First-principles data

DFT-PBEsol predicts that Sn [P63/mmc] has a cell volume per atom of 34.8 Å³ per atom. Measurements on Sn (I41/amd) find a volume of 27.05 Å³/atom (diffraction).
r²SCANh gives PbBe4SSe4 [Imm2] a theoretical electronic band gap of 1.10 eV.